Calculated properties

compound  symmetry  system  method  remark  result  experiment
NbV2P  P42/n  -  time-dependent r²SCAN  -  energy loss at the strongest EEL peak by time-dependent density functional theory 22.3 eV  -
hexagonal Ca₃InN₃  P6₃/m  -  r²SCAN  -  ε(0) 16  -
Sr3GeO  Pnma  (121) surface  r²SCAN  -  surface energy σ 0.7 J m⁻²  -
orthorhombic SnSe  Pnma  gap: HSE06, wavelength: 589, thickness: 500  r²SCAN+rVV10 with independent particles and HSE06's gap  -  spread in the absorption edge across light polarizations 0.23 eV; optical absorption coefficient α at 589 nm 32.50 per μm; photovoltaic efficiency limit for an absorber thickness of 500 nm 22.8 %; high-frequency dielectric constant ε∞ in the independent-particle approximation 14.75  electronic permittivity 18 (single crystal, along b, 295 K, far-infrared reflectance)
tetragonal CuMg₂AlSe₄  I4̄2m  (103) face  r²SCAN  -  surface energy σ 0.6 J m⁻²  -
rhombohedral K₂Ba₂Pt  R3̄m  -  r²SCAN  -  calculated band-gap energy 0.0 eV  -
orthorhombic Y₂CoSn₆  Cmmm  -  r²SCAN  -  K0 70 GPa  -
BaTaO3  Pm-3m  -  r²SCAN  -  formation energy from the elements -3.1 eV per atom  -
tetragonal Sr₂NiTeO₆  I4/m  -  r²SCAN+U  -  average volume per atom 12 Å^3/atom  Sr2NiTeO6 (C2/m): volume 12.33 Å³/atom (diffraction)
LiBi3O6  R3  -  r²SCANh  -  ε(0) 30  -
orthorhombic BaLaAlO₄  P2₁2₁2₁  -  the Bethe-Salpeter equation for an X-ray absorption spectrum (on r²SCAN's bands)  at one of O's 4 sites  O K-edge XANES first-peak cross section (BSE) 2.14 Mb  -
Zr₂InN MAX phase  -  -  r²SCAN  -  magnetization M 0.0 μB/atom  -
tetragonal La₄Cu₂O  I4/mmm  -  r²SCAN  -  average volume per atom 26 Å^3/atom  -
1T-MoS₂  -  (101̄3) face  r²SCAN+rVV10  perhaps lowered by a distortion  surface energy σ 0.3 J m⁻²  -
tetragonal Hf₄Se  I4̄2d  -  r²SCAN  -  ρ 12.44 g cm⁻³; energy above the convex hull of competing phases 87 meV atom⁻¹; atomisation energy per atom 6.07 eV per atom; density of states at the Fermi level 0.28 per eV per atom  -
trigonal NbTeSe  P3m1  -  vdW-DF3-opt2  -  formation energy from the elements -0.6 eV per atom  -
ZnGaPS  R3m  -  derived from AMSET without the carriers' screening of phonons (r²SCAN's bands fitted to HSE06's, with spin-orbit coupling), and from the phonons' Boltzmann equation (r²SCAN+rVV10)  -  maximum p-type thermoelectric figure of merit at 600 K (κL scaled from 300 K) 0.061  -
inverse spinel NiFe₂O₄  Imma  -  r²SCAN+U  -  formation energy from the elements -1.6 eV per atom  NiFe2O4 (trevorite, Fd-3m): formation enthalpy -1070.5 kJ/mol (298 K)
rhombohedral Al₆Ge₅  R3̄c  -  DD-r²SCANH with spin-orbit coupling  -  calculated band-gap energy 0.8 eV  -
orthorhombic SrCaSn  Pnma  -  r²SCAN+rVV10  -  lattice contribution to the thermal conductivity along a at 300 K (Boltzmann transport, r2SCAN functional) 1.98 W m⁻¹ K⁻¹; lattice thermal cond. κ_latt ∥ b (T = 300 K, r2SCAN, Boltzmann eq.) 2.44 W m⁻¹ K⁻¹; lattice thermal conductivity along the c axis at 300 K (BTE, r2SCAN) 2.11 W m⁻¹ K⁻¹; phonon mean free path at which the normalized cumulative κL reaches 0.5 (BTE with r2SCAN, T = 300 K) 26.0 nm; r2SCAN-BTE orientationally averaged lattice thermal conductivity at 300 K in the isotopically pure limit 2.21 W m⁻¹ K⁻¹; Γ_4ph/Γ_total of heat-carrying phonons (r2SCAN+vdW, 300 K) 11 %  -
orthorhombic Fe₂TiO₅  Cmcm  -  r²SCAN+U, with HSE06's ε∞  -  highest zone-centre vibrational frequency including the LO shift 848 cm^-1; refractive index for light polarised along the slowest principal axis 2.29  -
orthorhombic Ba₃ZnO₄  Pnma  -  r²SCANh  -  calculated smallest direct gap 4.28 eV; calculated band gap including spin-orbit coupling 4.27 eV; ρ 6.34 g cm⁻³; energy above the convex hull of competing phases 89 meV atom⁻¹  -
monoclinic Cu₂CdGeTe₃S  Cm  -  r²SCAN  -  K0 56 GPa  -
In  I4/mmm  -  r²SCAN  -  magnetization M 0.0 μB/atom  -